formula & symmetry & system & functional & remark & result & lab value \\
\hline
Ba$_2$ScSbO$_6$ & No. 225 & - & GGA-PBEsol & - & lowest optical phonon at the zone centre (negative if imaginary) 102.1 cm⁻¹; mean electronic relative permittivity 4.610; long-wavelength refractive index (mean over directions) 2.147; birefringence (extraordinary less ordinary index) 0.000 & - \\
Sn4GeTe5 & I4 & - & HSE06 hybrid DFT & - & energy of formation -0.22 eV per atom & - \\
Mg$_2$Zn$_5$Se$_2$Te$_5$ & No. 160 & - & SevenNet-0 (machine-learned potential) & - & bulk modulus 43 GPa & - \\
SnTiSi2O7 & C2 & - & GGA-PBEsol & - & volume 11.8 Å³ per atom & - \\
Pd$_5$GeP & No. 123 & - & HSEsol & - & volume 14.4 Å³ per atom & - \\
CsRbO2 & Imm2 & - & DFT-LDA & - & lowest optical phonon at the zone centre (negative if imaginary) 89.46 cm⁻¹ & - \\
Be$_4$SO$_3$ & No. 215 & - & r2SCAN+D4 & - & energy of formation -2.30 eV per atom & - \\
CaNi$_3$Al$_2$ & No. 191 & - & HSE06 hybrid DFT & - & lowest optical phonon at the zone centre (negative if imaginary) -30.00 cm⁻¹ & - \\
HfPtAu$_2$ & No. 123 & - & HSE06 hybrid DFT & without LO-TO splitting & top optical phonon 138 cm⁻¹ & - \\
TiS3 & Cmcm & +1.5% biaxial strain in the (010) plane & LDA (VWN) & doubtful: the gap is so narrow that the bands may be crossed or inverted & calculated band gap 0.10 eV & unstrained TiS3 (P21/m): optical gap 1.0 eV (rounded literature value) \\
ordered Zn$_{0.5}$Cd$_{0.5}$Se$_{0.25}$S$_{0.75}$ & No. 1 & - & r2SCAN meta-GGA & - & energy of formation -0.79 eV per atom & - \\
CaIn$_4$Sb$_2$ & No. 12 & - & GGA-PBEsol & - & energy of formation -0.23 eV per atom & - \\
ZrSiNbN$_3$ & No. 156 & - & GGA-PBEsol & - & bulk modulus 279 GPa & - \\
Ru2IrNi & Pmm2 & - & r2SCAN meta-GGA & - & volume 13.0 Å³ per atom & - \\
tetragonal scheelite bismuth orthovanadate & - & -1% biaxial strain in the (001) plane & r2SCAN+D3(BJ)-ATM & - & calculated smallest direct gap 2.460 eV & - \\
MgAu$_3$ & No. 139 & - & HSE06 hybrid DFT & - & density of states within about 0.2 eV of the Fermi level 0.246 states/eV per atom; mean Fermi velocity 13.97 10⁵ m/s & - \\